First-principles data

1. Cu₂Ga₄Te₇ (space group C2): HSE atomic volume 29.3 Å³ per atom
2. CuPtO₂ (space group Pmmm): r2SCAN+U atomic volume 11.9 Å³ per atom
3. Be₂GaF₇ (space group R-3): r²SCAN atomic volume 12.9 Å³ per atom
4. CsCl-type CoBe, NSP calculation: r²SCAN atomic volume 8.5 Å³ per atom [experiment: CoBe (Pm-3m): volume = 8.85 Å³/atom (diffraction)]
5. PbSc₂Te₃Se (space group R3m): r²SCAN atomic volume 30.9 Å³ per atom
6. Sr5Nb4O15 (space group P321): r²SCAN atomic volume 13.3 Å³ per atom [experiment: Sr5Nb4O15 (P-3c1): volume = 13.30 Å³/atom (293 K, diffraction)]
7. Li2GaC3 (space group P-3m1): r²SCAN atomic volume 11.5 Å³ per atom
8. Hf3TiPt4 (space group Im-3m): r²SCAN atomic volume 17.7 Å³ per atom